Within HSE06+D3, trigonal MoO<sub>8</sub>WZr (P3m1, trigonal) (remark: doubtful: the cell and its end members may not have kept one structure) is found to have an energy of mixing from ZrMo2O8 and ZrW2O8 in the P-3m1 structure of -1.528 meV/atom.
Within DFT-PBEsol, Ge9Sn5 (R3m) is found to have a formation energy of 0.04 eV/atom.
tetragonal Ru<sub>3</sub>W<sub>5</sub> (P4/mmm, tetragonal) was studied in hybrid DFT (HSE06) (remark: doubtful: it includes the strain energy of another functional's geometry), where its formation energy equals 0.29 eV/atom.
Co5Ti (Amm2) was studied in EAM (force field), where its highest zone-centre vibration of the computed cell equals 345.7 cm⁻¹.
rhombohedral AuClIRb (R3m, rhombohedral) was studied in hybrid DFT (HSE06), where its calculated band gap equals 4.32 eV.
Within DFT (r2SCAN), rhombohedral MgPb<sub>3</sub>S<sub>2</sub>Se<sub>2</sub> (R3m, rhombohedral) is found to have a mean electron effective mass of 0.27 m_e.
Within DFT (r2SCAN), monoclinic iron chromium sulfide (C2/m, monoclinic) (at p = 3 GPa) is found to have a lattice constant a of 11.55 Å, a lattice constant b of 3.145 Å, a lattice constant c of 5.656 Å, a density of 5.158 g/cm³, a mean distance to the nearest neighbour of 2.232 Å and a shortest distance from Fe to its first shell of neighbours of 2.239 Å. As measured, FeCr2S4 (C2/m) has a = 12.84, b = 3.44, c = 5.94 Å (X-ray diffraction, on the paper's own axes). As measured, FeCr2S4 (zolenskyite, C2/m) at ambient pressure has a density of 4.09 g/cm³.
triclinic AlC<sub>2</sub>CsO<sub>3</sub>S<sub>3</sub> (P1, triclinic) was studied in mTASK (remark: doubtful), where its mean electron effective mass equals 3.79 m_e.
Within hybrid DFT (HSE06), orthorhombic Ag<sub>3</sub>NbSe<sub>2</sub>Te<sub>2</sub> (Cmm2, orthorhombic) (remark: without LO-TO splitting) is found to have a highest zone-center phonon frequency of 294 cm-1.
Cd3Hg2Se2Te3 (R3m) was studied in Stillinger-Weber (force field) (remark: without LO-TO splitting), where its highest zone-center phonon frequency equals 243 cm-1.
tetragonal aluminum antimonide (P4<sub>2</sub>/mnm, tetragonal) (-1.5% [110] uniaxial strain) was studied in LC-ωPBE, where its volume equals 29.3 Å³/atom. As measured, unstrained AlSb (F-43m) has a volume of 28.86 Å³/atom (diffraction).
Within DFT (r2SCAN), orthorhombic GeTaV (Fmmm, orthorhombic) (using the TaNbGe cell parameters) is found to have a density of states within about 0.2 eV of the Fermi level of 0.738 states/eV per atom, a Drude plasma energy (mean over directions) of 3.111 eV and a resistivity times mean free path, ρλ (mean over directions) of 17.52 10⁻¹⁶ Ω m².
Within hybrid DFT (HSE06), tetragonal AgInO<sub>4</sub>Zn<sub>2</sub> (I-42m, tetragonal) is found to have a calculated smallest direct gap of 1.184 eV.
Within CAM-B3LYP, Mg2Cd2SeTe3 (Fmm2) is found to have a calculated smallest direct gap of 4.691 eV.
Within SCAN+rVV10, alpha-lithium iodate is found to have a volume of 12.7 Å³/atom. In experiments on it, the volume is 13.44 Å³/atom (diffraction).
Within hybrid DFT (HSE06), orthorhombic Ga<sub>3</sub>La (Pmmn, orthorhombic) is found to have a calculated band gap of 0.00 eV.
Within N12, tetragonal Cu<sub>2</sub>Ga<sub>2</sub>Y (I4/mmm, tetragonal) (using the YZn<sub>2</sub>Ga<sub>2</sub> cell parameters) is found to have a density of states within about 0.2 eV of the Fermi level of 0.474 states/eV per atom.
triclinic AuIn<sub>2</sub>O<sub>6</sub>Sc (P-1, triclinic) was studied in r2SCAN+D3(BJ) (remark: doubtful: it includes the strain energy of another functional's geometry), where its formation energy equals -1.92 eV/atom.
Within hybrid DFT (HSE06), ZnSe (R3m) (+1% biaxial strain in the (0001) plane) is found to have a volume of 23.5 Å³/atom. When unstrained ZnSe (F-43m) is measured, the volume is 22.76 Å³/atom (diffraction).
Within DFT-PBEsol, orthorhombic CSi<sub>7</sub> (Amm2, orthorhombic) ((010)-plane biaxial strain: -2%) is found to have a lattice constant a of 3.556 Å, a lattice constant b of 7.459 Å, a lattice constant c of 10.14 Å, a density of 2.575 g/cm³, a mean distance to the nearest neighbour of 2.124 Å and a shortest distance from Si to its first shell of neighbours of 1.975 Å.
monoclinic ordered Al<sub>0.5</sub>Ga<sub>0.5</sub>Te (Cm, monoclinic) was studied in PET-OMat-S+D3(BJ) (machine-learned potential), where its formation energy equals -0.32 eV/atom.
trigonal CsF<sub>3</sub>K<sub>2</sub> (P-3m1, trigonal) was studied in WC (remark: doubtful), where its hole mass (harmonic mean over directions) equals 4.787 m_e.
Within DFT (LDA), monoclinic ordered In<sub>0.25</sub>Ga<sub>0.5</sub>Al<sub>0.25</sub>As (Cm, monoclinic) (remark: doubtful: it includes the strain energy of another functional's geometry) is found to have a formation energy of -0.31 eV/atom.
Within DFT (LDA), Sn2GeSi (P-4m2) (remark: without LO-TO splitting) is found to have a highest zone-center phonon frequency of 334 cm-1.